Calculated properties

TaMoW2 (Pmmm), on the lattice of TaNbW2 by r2SCAN → DOS within ~0.2 eV of EF 0.381 states/eV per atom, mean carrier speed at the Fermi energy 7.474 10⁵ m/s
SnSi3C4 (P-43m), -2.4% uniaxial strain along [111] by PBEsol → average volume per atom 11.4 A^3/atom
SiC (P3m1, no. 156), -0.75% biaxial strain in the (0001) plane by EDIP (force field) → strain energy 1.885 meV atom⁻¹, mean in-plane stress (negative in compression) -3.910 GPa
Pt2HgTe3 (P-3m1) by MACE-MPA-0 (machine-learned potential) → heat of formation -0.37 eV per atom
HgZnAl6 (P4/mmm, no. 123) by PET-OMat-S (machine-learned potential) → softest optical mode frequency at q = 0 (negative if unstable) -32.21 cm⁻¹
SrZrPd4Ga4 (P4mm, no. 99) by PBE → cell parameter a 4.184 Å, lattice parameter c 10.79 Å, mass density 7.762 g/cm^3, average nearest-neighbour interatomic distance 2.626 Å
Ruddlesden-Popper Ba2PbO4 (I4/mmm, no. 139), at 20 GPa by HSE06@PBE → calculated band gap 2.88 eV; vs measured: Ba2PbO4 (I4/mmm): optical gap = 1.45 eV (from a Tauc plot, at an unstated temperature, by diffuse reflectance, on a powder)
Co3Ag (Imm2, no. 44), +1.5% shear strain between [001] and [010] by PBEsol → DOS within ~0.2 eV of EF 0.891 states/eV per atom, spin polarisation in the vicinity of the Fermi level -63.16 %, maximum site-projected spin moment 1.694 μ_B, strain energy 0.290 meV atom⁻¹, shear stress τ 0.505 GPa
ReO3-type WO3, -1% biaxial strain in the (110) plane by CHGNet 0.3.0 (machine-learned potential) → strain energy 2.804 meV atom⁻¹, mean in-plane stress (negative in compression) -3.203 GPa
HfMo2N3 (P63/mmc), +3% biaxial strain in the (11-20) plane by PBEsol → DOS within ~0.4 eV of EF 0.355 states/eV per atom, strain energy 39.01 meV atom⁻¹, mean in-plane stress (negative in compression) 19.83 GPa
SrNb3C6 (R3m, no. 160) by MACE-MPA-0 (machine-learned potential) → bulk modulus K 158 GPa
NbVMn (Imma, no. 74) by LDA (VWN) → net magnetic moment μ 0.00 μ_B/atom
SnGe7 (Pmm2, no. 25) by rSCAN → calculated band gap 0.00 eV; vs measured: SnGe7 (alloy, Fd-3m): band gap = 0.44 eV (film, 295 K, micro-photoluminescence peak of the direct band-edge emission)
TaNbAl6 (C2/m), at 8 GPa by PBEsol → longest Al–neighbour distance in the first coordination sphere 2.817 Å, dilatation ΔV/V -5.143 %
Co2PdPtCu4 (P4mm, no. 99), at 10 GPa by PBE → average volume per atom 12.1 A^3/atom
MnRhGe (Ima2, no. 46) by PBE → average volume per atom 14.8 A^3/atom; vs measured: volume = 14.71 Å³/atom (diffraction)
CaZrNi6B (P4mm, no. 99), on the lattice of CaZrPt6B by LAK → DOS within ~0.2 eV of EF 0.439 states/eV per atom
InAlAsP (Pmm2), -2% uniaxial strain along [100] by PET-OMAD-S (machine-learned potential) → average volume per atom 23.8 A^3/atom
fluorite CdF2 (Fm-3m), on the lattice of CaF2 by revPBE → conduction-band effective mass 0.39 m_e; vs measured: unstrained CdF2 (Fm-3m): electron mass = 0.4 m_e
PbSnSe2 (P4mm, no. 99) by rev-vdW-DF2 (remark: doubtful) → lattice parameter c 4.087 Å
Ge3C (P2/m, no. 10), +2.4% biaxial strain in the (001) plane, other dimensions held by LDA → DOS within ~0.2 eV of EF 0.145 states/eV per atom
Na3NbO8 (I-42m) by LDA (remark: doubtful: it includes the strain energy of another functional's geometry) → heat of formation -1.59 eV per atom
ScAlGa2N4 (R3m, no. 160), +0.8% biaxial strain in the (0001) plane by PBE → softest optical mode frequency at q = 0 (negative if unstable) 106.2 cm⁻¹, mean electronic dielectric constant ε∞ 8.374, directionally averaged long-wavelength refractive index 2.894, birefringence Δn (ne − no) -0.060
Cu5FeSe6 (P3m1, no. 156) by PET-OMat-S (machine-learned potential) → average volume per atom 19.9 A^3/atom